At the PET-OMAD-S (machine-learned potential) level, La4PTe3 (No. 221) shows a bulk modulus K of 54 GPa.
According to GGA-PBEsol, Cs2RbCl3 (P-3m1) has a bulk modulus K of 19 GPa.
According to PET-OMAD-S (machine-learned potential), Cr3W (Fm-3m) has a bulk modulus K of 263 GPa.
According to PET-MAD-S 1.6 (machine-learned potential), MgSc (No. 221) (using the ScAg cell parameters) has a bulk modulus K of 80 GPa.
According to PET-OMat-S (machine-learned potential), MoN2Ta (No. 25) has a bulk modulus K of 354 GPa.
At the GGA-PBEsol level, AsK4PZn (No. 160) shows a bulk modulus K of 17 GPa.
At the GGA-PBEsol level, Al5RuTi2 (No. 123) shows a bulk modulus K of 128 GPa.
According to GGA-PBEsol, AlAsCW (No. 156) has a bulk modulus K of 147 GPa.
According to GGA-PBEsol, 3C-SiC (F-43m) has a bulk modulus K of 221 GPa. In the lab, it shows a bulk modulus of 224 GPa (β (cubic)).
According to MACE-MPA-0 (machine-learned potential), ScInAlN3 (P3m1) has a bulk modulus K of 205 GPa.
According to GGA-PBEsol, AlAu2Hf (No. 225) has a bulk modulus K of 160 GPa.
At the GGA-PBEsol level, BaPb3Se4 (No. 221) shows a bulk modulus K of 49 GPa.
According to GGA-PBEsol, wurtzite AlN has a bulk modulus K of 202 GPa. Experiment gives it a bulk modulus of 210.4 GPa (wurtzite, derived from measured elastic constants).
At the GGA-PBEsol level, cubic NiP2 shows a bulk modulus K of 165 GPa.
According to PET-OMAD-S (machine-learned potential), TaTiAl6 (Cmmm) has a bulk modulus K of 113 GPa.
At the GGA-PBE level, face-centered cubic Zr shows a bulk modulus K of 90 GPa. In experiments on Zr (hcp, P63/mmc), the bulk modulus is 94.9 GPa.
At the GGA-PBEsol level, Al3Cu (No. 221) shows a bulk modulus K of 101 GPa.
At the GGA-PBEsol level, rock-salt CaSe (Fm-3m) (+2.25% uniaxial strain along [001]) shows a bulk modulus K of 49 GPa. In experiments on unstrained CaSe (rock-salt, Fm-3m), the bulk modulus is 49 GPa.
At the RPBE level, HfPtSi (No. 216) shows a bulk modulus K of 154 GPa.
At the GGA-PBE level, rock-salt PbTe (Fm-3m) shows a bulk modulus K of 39 GPa. Experimentally, it has a bulk modulus of 38.9 GPa (6-coordinated).
At the DFT-LDA level, NbW2 (I4/mmm) shows a bulk modulus K of 285 GPa.
At the PET-OMAD-S (machine-learned potential) level, chalcopyrite CdGeAs2 (I-42d) shows a bulk modulus K of 59 GPa. Experiment gives CdGeAs2 (I-42d) a bulk modulus of 69.9 GPa (from the measured elastic constants of Hailing et al. 1982).
According to RPBE, IrRhAl2 (P4/mmm) (1 + 1 superlattice) has a bulk modulus K of 203 GPa.
According to GGA-PBEsol, Ag2AuCd (No. 164) has a bulk modulus K of 118 GPa.